First-principles data

Task: estimate the M11-L result for LiSr2AuO4 [P4/mmm].
Answer: electron band mass 0.93 m_e

Task: estimate the LAK result for W3Mo [P4/mmm].
Answer: D(E) averaged from about 0.2 eV below to about 0.2 eV above EF 0.423 states/eV per atom and avg. Fermi velocity vF 6.458 10⁵ m/s

Q: What does MACE-MPA-0 (machine-learned potential) give for MgHfZn [P4/nmm] (remark: doubtful: it relaxed to a cell whose proportions differ from the given one's by over 8%)?
A: The ΔEf is -0.1 eV/atom.

Task: estimate the r2SCAN+D3(BJ) result for CsRbSrSe2O8 [R3m].
Answer: ΔEf -1.7 eV/atom

Task: estimate the DFT (r2SCAN) result for Ta3W6Ti2Nb [Immm].
Answer: lowest zone-centre optic mode frequency (negative when imaginary) 111.5 cm⁻¹

Task: estimate the DFT-PBEsol result for Zn3MoO6 [R3].
Answer: electron band mass 0.78 m_e

Task: estimate the DFT-PBEsol result for PdPtNi2GeSi [P4mm] (-0.8% [110] uniaxial strain).
Answer: lowest zone-centre optic mode frequency (negative when imaginary) 93.47 cm⁻¹

Task: estimate the MACE-MPA-0 (machine-learned potential) result for sodium zinc antimonide (NaZnSb) [F-43m] (remark: without LO-TO splitting).
Answer: highest phonon wavenumber at q = 0 (without LO–TO splitting) 203 cm⁻¹

Q: What does PBEsol+DMFT give for titanium ditelluride (TiTe2) [Cm]?
A: The max. long-lived d moment (PM state) is 0.121 μB, the maximum equal-time d-shell moment is 1.525 μB and the quasiparticle mass enhancement factor m*/mb is 1.150.

Q: What does PBEsol+DMFT give for Zr2VC [P-6m2]?
A: The max. long-lived d moment (PM state) is 0.294 μB, the maximum equal-time d-shell moment is 1.813 μB and the quasiparticle mass enhancement factor m*/mb is 1.141.

Q: What does DFT-PBEsol give for Rb2Ca2SbBi [P4mm] (-1.5% [100] uniaxial strain)?
A: The volume is 40 Å3/atom.

Task: estimate the LDA+SOC result for Mo3Rh2Pt [P3m1].
Answer: D(E) averaged from about 0.2 eV below to about 0.2 eV above EF 1.061 states/eV per atom

Task: estimate the r2SCAN+D3(BJ) result for CaClI [C2/m] (+1.5% [001] uniaxial strain).
Answer: volume 35 Å3/atom

Q: What does DFT (r2SCAN) give for copper chromium diselenide (CuCrSe2) [R3m]?
A: The lowest zone-centre optic mode frequency (negative when imaginary) is 76.08 cm⁻¹.

Task: estimate the DFT (LDA) result for Sn2GeC5 [P3m1].
Answer: volume 12 Å3/atom

Q: What does revTPSS give for ScLiO2 [R-3m]?
A: The theoretical energy gap is 3.9 eV.

Task: estimate the DFT-PBEsol result for FeNi2Te4 [C2/m].
Answer: ΔEf -0.2 eV/atom

Task: estimate the hybrid DFT (HSE06) result for Pd2B [I4/mcm].
Answer: theoretical energy gap 0.0 eV

Task: estimate the DFT-PBEsol result for CoNi3 [C2/m].
Answer: volume 10 Å3/atom

Task: estimate the HISS result for molybdenum mononitride (MoN) [P6_3/mmc] (biaxial ε∥ = +2.4%, (10-10) plane) (remark: without LO-TO splitting).
Answer: highest phonon wavenumber at q = 0 (without LO–TO splitting) 634 cm⁻¹

Task: estimate the MACE-MPA-0 (machine-learned potential) result for GaAlWO6 [P-31c] (remark: without LO-TO splitting).
Answer: highest phonon wavenumber at q = 0 (without LO–TO splitting) 777 cm⁻¹

Q: What does hybrid DFT (HSE06) give for In4Ga2P5As [P3m1]?
A: The theoretical lowest direct band-gap energy E_dir is 0.873 eV and the direction-averaged hole mass mh (harmonic mean) is 0.217 m_e.

Q: What does PET-OMAD-S (machine-learned potential) give for ScNb2B4 [Immm]?
A: The lowest zone-centre optic mode frequency (negative when imaginary) is 170.0 cm⁻¹.

Task: estimate the hybrid DFT (HSE06) result for ScIn2AlN4 [C2/m].
Answer: theoretical lowest direct band-gap energy E_dir 3.103 eV

Q: What does DFT-PBEsol give for BaHfN2 [P4/nmm]?
A: The Hill-averaged shear modulus GH is 42.91 GPa, the VRH Young's modulus is 114.5 GPa, the single-crystal elastic constant C11 is 175.7 GPa, the single-crystal elastic constant C12 is 128.6 GPa and the single-crystal elastic constant C13 is 78.48 GPa.

Q: What does PET-OMat-S+D3(BJ) (machine-learned potential) give for MgCdSn2P4 [I-4]?
A: The B0 is 61 GPa.

Q: What does DFT-PBEsol give for ZnO [F-43m] (+3.38% shear strain between [001] and [110])?
A: The theoretical energy gap is 0.5 eV.
Experimentally, unstrained ZnO (zinc blende, F-43m) has a band gap of 3.27 eV.

Q: What does DFT (r2SCAN) give for rock-salt indium nitride (+0.5% [111] uniaxial strain)?
A: The volume is 13 Å3/atom.
In experiments on unstrained InN (P63mc), the volume is 15.39 Å³/atom (diffraction).

Q: What does DFT (r2SCAN) give for Y4HfRu [P4/mmm] (constrained to the Sc4HfRu lattice)?
A: The ρ0 × λ (∥ c) is 19.60 10⁻¹⁶ Ω m².

Task: estimate the DFT-PBEsol result for Ba2MgReO6 [Fm-3m].
Answer: ΔEf -2.6 eV/atom

Q: What does G0W0+BSE give for scandium bromide (ScBr3) [R-3]?
A: The EB of the lowest-lying direct exciton is 0.973 eV, the lowest optically allowed excitonic transition energy is 4.997 eV and the index of refraction n at a wavelength of 589 nm accounting for electron-hole attraction is 2.029.

Task: estimate the r2SCAN+SOC result for Rb2MgCdF6 [Fm-3m] (remark: doubtful).
Answer: direction-averaged hole mass mh (harmonic mean) 7.001 m_e